First-principles data

When tetragonal Ba2Mn4GeP3 (P4/mmm, no. 123) is calculated with DFT-r2SCAN, the maximum local moment m_max is 3.75 μ_B, the magnetization is 0.00 T, the magnitude of the spin polarization at the Fermi level is 0.0 % and the energy of the lowest non-ferromagnetic order relative to the ferromagnetic state is -357 meV per magnetic atom.
We ran r²SCANh on orthorhombic ZnBeGe2N4 (Amm2, no. 38) and found that its atomic volume is 10 Å3/atom.
When TaNb4Si2B (Fmmm) is calculated with DFT-PBE, the enthalpy of formation is -0.7 eV atom⁻¹.
When monoclinic Ba3Al2P4 (C2/c, no. 15) is calculated with r²SCAN+rVV10, the enthalpy of formation is -1.2 eV atom⁻¹.
We ran r²SCAN+rVV10 on monoclinic CsBi2BS5 (P21/m, no. 11) and found that its atomic volume is 25 Å3/atom.
Experiment gives S (Fddd) a volume of 25.32 Å³/atom (diffraction). When S (P3121) (no spin) is calculated with DFT-PBE, the atomic volume is 35 Å3/atom.
We ran DFT-r2SCAN on orthorhombic RbInH2 (Pmma, no. 51) and found that its density is 3.68 g/cm³, its decomposition energy ΔEd (compound minus competing phases) is 32 meV per atom and its crystal binding energy relative to isolated atoms is 2.16 eV atom⁻¹.
When rhombohedral CaTm4C2O3 (R-3m, no. 166) (U: 5, valence: 3) is calculated with r²SCAN+U, with Tm³⁺ and U = 5 eV, the position of the highest occupied 4f level (r2SCAN+U) is -4.3 eV and the r2SCAN+U energy of the lowest unoccupied 4f state is 2.1 eV.